Simulation summary

Compound  Space group  Method  Volume [Å³/atom]  experiment
intermetallic Ti12SnPb3  Imm2  PET-MAD-S 1.6 (machine-learned potential)  18.5  -
La3ScAs4Te4  Pm  r2SCAN meta-GGA  27.3  -
magnesium manganese zinc selenide MgMnZn4Se6  P-6  SevenNet-0 (machine-learned potential)  23.2  -
intermetallic Mg4In4Sn  I4/mmm  MACE-MPA-0 (machine-learned potential)  24.4  -
spinel ZnCr2Se4  -  PET-OMat-S (machine-learned potential)  21.2  -
magnesium hafnium titanium oxide Mg2HfTiO6  R3  SevenNet-0+D3(BJ) (machine-learned potential)  10.8  -
titanium molybdenum silicide Ti5MoSi4  P4/m  mBEEF  14.7  -
lead molybdenum oxide Pb2MoO5  I4mm  vdW-DF-C09  17.2  Pb2MoO5 (C2/m): volume = 17.19 Å³/atom (293 K, diffraction)
SnSi4CGe4  P1  GFN1-xTB (tight binding)  20.6  -
Ag2Zn2InGa  Pm  HSE03  18.3  -
K2MoO2S2  C2/c  DFT (PBEsol)  22.9  -
BaSrIn2Al2Te8  P422  r2SCAN meta-GGA  37.0  -
Y4Cd2MgZnAs4O4  I-42m  DFT (PBEsol)  17.9  -
magnesium cadmium telluride MgCdTe2  Pmn2_1  MACE-MPA-0 (machine-learned potential)  35.8  -
HfTiS2Se2  Pm  rVV10  22.7  -
intermetallic SrAuSn2  Cmcm  DFT (PBEsol)  26.9  -